DFT results

Crystal; Symmetry; Case; Theory; Remark; Result; experiment
rhombohedral MnCaSi₂O₆; No. 148; -; HSE; without LO-TO splitting; highest zone-center phonon frequency 1098 cm-1; -
BaSrPdMg; R3m; -; GGA-PBEsol; -; "density of states within about 0.2 eV of the Fermi level 0.742 states/eV per atom; shear modulus (Hill average) 5.88 GPa; Young's modulus (Hill average) 15.99 GPa; elastic constant C11 34.75 GPa; elastic constant C12 26.56 GPa; elastic constant C13 10.32 GPa"; -
tetragonal SnCeMg; No. 139; under biaxial strain of +2% in the (100) plane; LDA+SOC; -; net magnetic moment 0.28 μB/atom; -
rhombohedral PtIr; No. 166; -; GGA-PBEsol; -; bulk modulus 340 GPa; Ir0.5Pt0.5 (fcc solid solution, Fm-3m): bulk modulus = 321 GPa (300 K, synchrotron XRD in diamond anvil cell)